DFT results

CoCu2 in I4/mmm / vdW-DF-cx / mean atomic volume: 11.2 Å^3/atom
TaWAl10 in P312 / DFT-r2SCAN / mean atomic volume: 15.5 Å^3/atom
Mo in Fm-3m / EAM (force field) / mean atomic volume: 17.5 Å^3/atom; vs expt.: Mo (Im-3m): volume = 15.57 Å³/atom (diffraction)
YCr4Fe8 in I4/mmm / DFT-PBE / total magnetic moment per atom: 0.80 μ_B/atom
CrNbS4 in P-6m2, under biaxial strain of +0.5% in the (0001) plane / rVV10 (remark: doubtful) / out-of-plane strain normal to (0001): -0.141 %
tetragonal BaTiO3 in P4mm / PET-OMAD-S (machine-learned potential) / mean atomic volume: 12.7 Å^3/atom; vs expt.: volume = 12.86 Å³/atom (diffraction)
Zr3Si3N8 in C2, at 4 GPa / DFT-r2SCAN / lattice parameter along the a axis: 9.234 Å / unit-cell edge length b: 7.337 Å / c-axis length: 6.643 Å / D_calc: 4.790 g/cm^3 / mean nearest-neighbour distance: 1.791 Å / shortest N nearest-neighbour distance: 1.693 Å
Cu3Au-type PdAu3 / DFT-PBE / mean atomic volume: 17.4 Å^3/atom
W5MoN6 in Pmm2, +1.5% shear strain between [010] and [001] / PET-OMAD-S (machine-learned potential) / elastic strain energy: 0.746 meV/atom / shear stress: 1.388 GPa
RuCo3Si4 in R3 / MACE-MPA-0 (machine-learned potential) / ΔHf: -0.61 eV/atom
Mg2CdZn3O6 in R3, uniaxial ε_[0001] = +2.4%, ε⊥ = 0 / PET-OMat-S (machine-learned potential) / elastic strain energy: 3.707 meV/atom / uniaxial stress (tension positive): 3.825 GPa
ordered Sn0.5Ge0.5S0.5Se0.5 in P21/m, under biaxial strain of -1% in the (001) plane / rev-vdW-DF2 / theoretical band gap: 0.42 eV
HfMoSi in Pnma / SevenNet-l3i5 (machine-learned potential) / ΔHf: -0.73 eV/atom
Mo2VReS8 in Pmm2, under biaxial strain of +2% in the (010) plane / PBE+D3(BJ) / theoretical band gap: 0.00 eV
GeHf2N4 in Pm / HSE06@PBE / theoretical band gap: 2.47 eV
gamma-TaNO, uniaxial ε_[010] = -1.5%, ε⊥ = 0 / DFT-PBEsol / electron band mass: 0.75 m_0
Pb2SnSe3 in Pmmm / DFT-PBE / mean atomic volume: 26.7 Å^3/atom
ordered PbSe0.5Te0.5 in R-3m / DFT-r2SCAN / softest optical mode frequency at q = 0 (negative if unstable): 23.46 cm⁻¹
Hg3In2S6 in P3m1, +2% uniaxial strain parallel to [11-20] / rev-vdW-DF2 / lattice parameter along the a axis: 4.115 Å / c-axis length: 18.82 Å / D_calc: 6.078 g/cm^3 / mean nearest-neighbour distance: 2.545 Å / shortest S nearest-neighbour distance: 2.481 Å / maximum first-shell S–neighbour separation r_max: 2.760 Å
monoclinic WO3 in P21/c, under biaxial strain of +0.8% in the (001) plane / PET-OMat-S (machine-learned potential) (remark: doubtful) / mean atomic volume: 14.5 Å^3/atom; vs expt.: unstrained WO3 (P21/c): volume = 13.22 Å³/atom (diffraction)
ordered ZrW0.5Mo0.5N2 in Cm, under biaxial strain of +0.5% in the (001) plane / PET-OMAD-S (machine-learned potential) / elastic strain energy: 0.981 meV/atom / mean in-plane stress (negative in compression): 2.832 GPa
As2S3 in C2/m, in the As2Se3 lattice / PBE+D3(BJ) / GH: 12.13 GPa / Young's modulus (Voigt–Reuss–Hill average): 26.59 GPa / VRH Poisson's ratio: 0.096; vs expt.: unstrained As2S3 (amorphous): shear modulus = 6.1 GPa, Poisson's ratio = 0.31; unstrained As2S3 (amorphous, glass): Young's modulus = 16 GPa
L12 ScGa3 in Pm-3m / DFT (LDA) / ΔHf: -0.57 eV/atom
ordered AlP0.4As0.6 in Imm2 / DFT-r2SCAN (remark: doubtful) / electron band mass: 0.33 m_0